Benchmark for BaZnAsF (P4/nmm)

### Lattice constant c
| source | value | notes |
|---|---|---|
| r²SCAN | 9.559 Å | calculated |
| GGA-PBEsol | 9.43 Å | calculated |
| GGA-PBE | 9.606 Å | calculated |
| expt. | 9.543 Å | powder XRD |
| expt. | 9.528 Å | tetragonal ZrCuSiAs-type, 300 K, powder XRD |